## Cd5In2Sn5O18 (P21/m)
DFT-HSE06 results
calculated band gap: 2.25 eV

## intermetallic Sc2Zr2RhIn (P4/mmm)
DFT-r2SCAN results
calculated band gap: 0.00 eV

## Na2USiO6 (P21/m)
DFT-r2SCAN results
calculated band gap: 2.21 eV

## PbCo7F16 (C2)
r²SCAN+U results
calculated band gap: 4.02 eV

## LiTaO3 (lithium tantalate) (Pnna)
DFT-r2SCAN results
calculated band gap: 3.67 eV
measured: LiTaO3 (R3c): optical gap 4.64 eV (single crystal, optical absorption)

## Lu3ScO6 (lutetium scandium oxide) (R-3)
DFT-HSE06 results
calculated band gap: 5.92 eV

## Al7Cr3Te14 (P3)
r²SCAN+rVV10 results
calculated band gap: 0.00 eV

## CaSnTe2 (calcium tin telluride) (R-3m)
r²SCAN+rVV10 results
calculated band gap: 1.32 eV